{"formula": "GdEu2Rh7B2", "sg": "P63/mmc", "xc": "PBE+U", "unit cell dimension a [Å]": 5.463, "length of lattice vector c [Å]": 15.22}
{"formula": "Sn3Si4Ge7", "sg": "R3m, rhombohedral", "case": "(0001)-plane biaxial strain: +1.5%", "xc": "GGA-PBE", "average volume per atom [Å^3/atom]": 25.8}
{"formula": "Ge5HfN8", "sg": "I-4, tetragonal", "xc": "GGA-PBEsol", "remark": "doubtful", "lowest optical-branch frequency at the BZ center (negative for an imaginary mode) [cm-1]": 31.64}
{"formula": "L12 LaSn3", "sg": "Pm-3m", "xc": "GGA-PBE", "remark": "without LO-TO splitting", "top zone-centre optical mode [cm-1]": 137}
{"formula": "In2GaAl3P6", "sg": "P-4m2, tetragonal", "case": "(110)-plane biaxial strain: -3%", "xc": "GGA-PBE", "remark": "doubtful", "effective mass of electrons [m_e]": 0.35}
{"formula": "antimony trisulfide (Sb2S3)", "case": "two-dimensional crystal", "xc": "GGA-PBE", "CBM depth below vacuum [eV]": 4.16}
{"formula": "MoCo9", "sg": "P-6m2, hexagonal", "xc": "GGA-PBEsol", "density [g/cm^3]": 9.512, "avg. NN distance r_NN [Å]": 2.440, "unit cell dimension a [Å]": 2.511, "length of lattice vector c [Å]": 20.02, "average distance from the Co site to its 12 nearest neighbors [Å]": 2.483}
{"formula": "alpha-cristobalite silica", "experiment": "density 2.3 g/cm³ (low cristobalite, 296 K), a = 4.973, c = 6.926 Å (α-cristobalite)", "xc": "GGA-PBEsol", "density [g/cm^3]": 2.238, "avg. NN distance r_NN [Å]": 1.616, "unit cell dimension a [Å]": 5.037, "length of lattice vector c [Å]": 7.029, "shortest interatomic distance involving Si [Å]": 1.616}
{"formula": "Hg2Ga2Se3Te", "sg": "P3m1, trigonal", "xc": "MACE-MPA-0 (machine-learned potential)", "remark": "doubtful: it includes the strain energy of another functional's geometry", "ΔH_f [eV per atom]": -0.23}
{"formula": "Al8C3Si3", "sg": "Cm, monoclinic", "case": "(001)-plane biaxial strain: -1%", "xc": "GGA-PBE", "remark": "doubtful", "E_strain [meV atom⁻¹]": 1.962}
{"formula": "tin ditelluride (SnTe2)", "sg": "Fd-3m, cubic", "xc": "GGA-PBEsol", "remark": "without LO-TO splitting", "top zone-centre optical mode [cm-1]": 137}
{"formula": "hexagonal cadmium telluride", "sg": "P63mc, hexagonal", "case": "ε_[1-100] = -0.5%, uniaxial", "xc": "bond-order (force field)", "E_strain [meV atom⁻¹]": 0.118, "uniaxial stress σ (positive in tension) [GPa]": -0.199}
{"formula": "W3Co3GeSi2", "sg": "P-62m, hexagonal", "xc": "revTPSS", "remark": "doubtful: it includes the strain energy of another functional's geometry", "ΔH_f [eV per atom]": -0.26}
{"formula": "silver tantalate (AgTaO3)", "sg": "P4/mbm, tetragonal", "xc": "GGA-PBE", "frequency of the highest optical mode at Γ in the computed cell [cm-1]": 846.3}
{"formula": "ZnSb", "sg": "P6/mmm", "experiment": "ZnSb (Pbca): density 6.38 g/cm³", "xc": "r²SCAN", "density [g/cm^3]": 6.616, "avg. NN distance r_NN [Å]": 2.779, "unit cell dimension a [Å]": 3.124, "length of lattice vector c [Å]": 5.559, "average distance from the Zn site to its 8 nearest neighbors [Å]": 3.037}
{"formula": "diamond-cubic Ge", "sg": "Fd-3m", "experiment": "volume 22.64 Å³/atom (298 K, diffraction)", "xc": "SCAN", "average volume per atom [Å^3/atom]": 23.0}